Q: What does r²SCAN give for a freestanding sheet of 3R-TaS<sub>2</sub> in #160 (3-layer)?
A: The work function Φ is 6.08 eV.
Experimentally, TaS2 (P63/mmc) has a work function of 5.6 eV.

Task: estimate the GGA-PBEsol result for the (010) surface of In3PAsSb in Cm (4.4 Å film).
Answer: CBM depth below vacuum 3.63 eV

Q: What does GGA-PBEsol give for the hcp Re(11-20) surface in #194 (film thickness 5.5 Å)?
A: The work function Φ is 4.22 eV.
When it is measured, the work function is 5.08 eV (single crystal, (11-20) face, clean surface, field emission).

Task: estimate the r²SCAN result for the (010) surface of Sc4AlInN6 in C2/m (4.7 Å film).
Answer: surface energy per unit area 3.17 J m-2

Q: What does LDA give for a neutral P-on-As antisite (site 2 of 2) in triclinic In<sub>6</sub>P<sub>3</sub>As<sub>2</sub>Sb in #1 (24-site supercell, all Δμ = 0 relative to the elemental phases) (remark: doubtful: it includes the strain energy of another functional's geometry)?
A: The formation energy is 0.13 eV.

Q: What does r²SCAN give for a Sb substitutional on Ge in orthorhombic ordered Pt<sub>2</sub>Ge<sub>0.5</sub>Si<sub>0.5</sub> in #65 (substituted fraction x = 1/4)?
A: The DOS within ~0.4 eV of E<sub>F</sub> is 0.247 states/eV per atom.

Q: What does GGA-PBEsol give for the orthorhombic PtPdGe<sub>2</sub>(010) surface in #31 (film thickness 5.7 Å)?
A: The mean NN distance is 2.484 angstrom, the slab thickness d between the centres of the outermost atoms is 4.732 angstrom and the shortest interatomic distance is 2.473 angstrom.

Q: What does PET-OMat-S (machine-learned potential) give for the cubic GaAs(110) surface (film thickness 16.3 Å)?
A: The surface energy per unit area is 0.55 J m-2.
In the lab, it shows a surface energy of 0.86 J/m² (zinc-blende, (110) face).